{"compound": "SrZnSn2O6", "space_group": "R3", "method": "DFT-PBEsol", "remark": "without LO-TO splitting", "highest zone-center phonon frequency [cm-1]": 638}
{"compound": "CoNi3Ge2Si2", "space_group": "Pm", "method": "rSCAN", "remark": "doubtful: it includes the strain energy of another functional's geometry", "formation energy [eV/atom]": -0.33}
{"compound": "ordered Sn0.125Ge0.25Si0.625", "space_group": "P3m1", "system": "under 6 GPa", "method": "DFT-r2SCAN", "lattice constant a [Å]": 3.877, "lattice constant c [Å]": 12.85, "density [g/cm³]": 4.014, "mean distance to the nearest neighbour [Å]": 2.359, "shortest distance from Si to its first shell of neighbours [Å]": 2.312, "longest distance from Si to its first shell of neighbours [Å]": 2.539}
{"compound": "wurtzite Si0.5Ge0.5", "space_group": "P63mc", "system": "+1.2% [11-20] uniaxial strain", "method": "DFT-PBEsol", "lattice constant a [Å]": 3.903, "lattice constant c [Å]": 6.434, "density [g/cm³]": 3.913, "mean distance to the nearest neighbour [Å]": 2.394, "shortest distance from Si to its first shell of neighbours [Å]": 2.394, "longest distance from Si to its first shell of neighbours [Å]": 2.412}
{"compound": "Cs2SnBr3I3", "space_group": "R3m", "system": "+2% biaxial strain parallel to (11-20), zero out-of-plane strain", "method": "DFT-r2SCAN", "energy relative to the unstrained cell [meV/atom]": 2.062, "mean in-plane stress, positive in tension [GPa]": 0.411}
{"compound": "SrYIr4C4", "space_group": "F222", "method": "DFT-PBE", "density of states within about 0.2 eV of the Fermi level [states/eV per atom]": 0.441}
{"compound": "Sc3Ga2N5", "space_group": "I4/mmm", "method": "HSE03", "calculated band gap [eV]": 1.37}
{"compound": "ordered MgGe0.5Si0.5O3", "space_group": "R3", "system": "ordering with R3 symmetry, 100% of pairs unlike", "method": "rigid-ion Morse (force field)", "energy relative to the R3 order with 25% unlike pairs [meV/atom]": -11.91}
{"compound": "ThPb3", "space_group": "Pm-3m", "method": "DFT-PBEsol", "remark": "without LO-TO splitting", "highest zone-center phonon frequency [cm-1]": 110}
{"compound": "rock salt titanium mononitride", "experiment": "shear modulus = 173 GPa (Brillouin scattering), Young's modulus = 350 GPa, C11 = 625 GPa (cubic), C12 = 165 GPa (cubic)", "method": "DFT-PBE", "density of states within about 0.2 eV of the Fermi level [states/eV per atom]": 0.422, "mean Fermi velocity [10⁵ m/s]": 7.051, "shear modulus (Hill average) [GPa]": 188.8, "Young's modulus (Hill average) [GPa]": 462.2, "elastic constant C11 [GPa]": 579.7, "elastic constant C12 [GPa]": 128.5}
{"compound": "Ti3Co3Ge2Si", "space_group": "P-62m", "system": "+1% biaxial strain in the (0001) plane", "method": "DFT-PBE", "lattice constant a [Å]": 6.226, "lattice constant c [Å]": 3.645, "density [g/cm³]": 6.700, "mean distance to the nearest neighbour [Å]": 2.453, "shortest distance from Ti to its first shell of neighbours [Å]": 2.608, "longest distance from Ti to its first shell of neighbours [Å]": 3.231}
{"compound": "In5Au2Sb7", "space_group": "R3m", "system": "on the lattice of In5Ga2Sb7", "method": "DFT-PBEsol", "calculated band gap [eV]": 0.00}
{"compound": "KNaNiF4", "space_group": "P4/mmm", "method": "PBE+U", "formation energy [eV/atom]": -2.70}
{"compound": "alpha-manganese sulphate", "system": "biaxial ε∥ = +1.5%, (100) plane", "method": "LAK", "net magnetic moment [μB/atom]": 0.83}
{"compound": "ZrO2 (zirconium oxide)", "space_group": "P42/nmc", "method": "PET-OMat-S (machine-learned potential)", "lowest optical phonon at the zone centre (negative if imaginary) [cm⁻¹]": 92.07}
{"compound": "LuLaTe6", "system": "freestanding sheet", "method": "vdW-DF-C09", "remark": "doubtful", "density of states within about 0.2 eV of the Fermi level [states/eV per atom]": 0.271}
{"compound": "NbW3Si8", "space_group": "Cmmm", "system": "+2% [010] uniaxial strain", "method": "DFT (LDA)", "density of states within about 0.4 eV of the Fermi level [states/eV per atom]": 0.246}
{"compound": "ordered W0.5Mo0.5N", "space_group": "P3m1", "system": "+1.5% biaxial strain parallel to (0001), zero out-of-plane strain", "method": "PET-MAD-S 1.6 (machine-learned potential)", "energy relative to the unstrained cell [meV/atom]": 9.344, "mean in-plane stress, positive in tension [GPa]": 9.616}
{"compound": "AlB3As4", "space_group": "Imm2", "method": "PBE0@PBE", "calculated smallest direct gap [eV]": 1.662}
{"compound": "Ga2AlP3", "space_group": "Cm", "method": "DFT-PBEsol", "remark": "doubtful", "mean electron effective mass [m_e]": 0.28}
{"compound": "Y3NbO7", "space_group": "Cmmm", "system": "under 20 GPa", "method": "DFT-PBE", "volume [Å³/atom]": 12.2}
{"compound": "WMoTe4", "space_group": "P-6m2", "system": "+1.5% biaxial strain in the (0001) plane", "method": "rev-vdW-DF2", "energy relative to the unstrained cell [meV/atom]": 4.977, "mean in-plane stress, positive in tension [GPa]": 2.151}
{"compound": "Ga3PAs2", "space_group": "I-4m2", "system": "on the lattice of Al3PAs2", "method": "PW91", "hole mass (harmonic mean over directions) [m_e]": 0.106}
{"compound": "Sc2O3", "space_group": "R3m", "system": "-0.5% uniaxial strain along [1-100]", "experiment": "unstrained Sc2O3 (cubic, Ia-3): band gap = 6.0 eV", "method": "DFT-PBEsol", "calculated smallest direct gap [eV]": 3.558}
{"compound": "WRuO4", "space_group": "P-421m", "system": "biaxial ε∥ = +3%, (001) plane", "method": "DFT-PBEsol", "strain normal to the (001) plane [%]": -2.785}
{"compound": "YSc2N3", "space_group": "P-3m1", "method": "DFT-PBE", "density of states within about 0.2 eV of the Fermi level [states/eV per atom]": 0.021}
{"compound": "ordered In0.5Ga0.5Se0.75Te0.25", "space_group": "P3m1", "method": "PET-OMat-S+D3(BJ) (machine-learned potential)", "remark": "without LO-TO splitting", "highest zone-center phonon frequency [cm-1]": 254}
{"compound": "GaPSe4", "space_group": "I-4", "system": "-3.6% biaxial strain parallel to (001), zero out-of-plane strain", "method": "DFT-PBE", "remark": "without LO-TO splitting", "highest zone-center phonon frequency [cm-1]": 410}
{"compound": "Mn", "space_group": "Fm-3m", "system": "started as Fmmm", "method": "DFT-PBE", "density of states at the Fermi level [states/eV per atom]": 1.535, "mean Fermi velocity [10⁵ m/s]": 3.970, "energy relative to the fcc structure [meV/atom]": 0.00}
{"compound": "cubic lanthanum aluminum oxide", "system": "-3% [111] uniaxial strain", "method": "DFT-PBE", "energy relative to the unstrained cell [meV/atom]": 11.94, "uniaxial stress, positive in tension [GPa]": -11.79}
{"compound": "ordered Sn0.5Si0.5O2", "space_group": "P21", "method": "LAK", "mean electron effective mass [m_e]": 0.54}
{"compound": "cubic perovskite barium ruthenium trioxide", "experiment": "saturation moment per atom = 0.16 μB (3C cubic perovskite)", "method": "DFT-PBEsol", "net magnetic moment [μB/atom]": 0.30}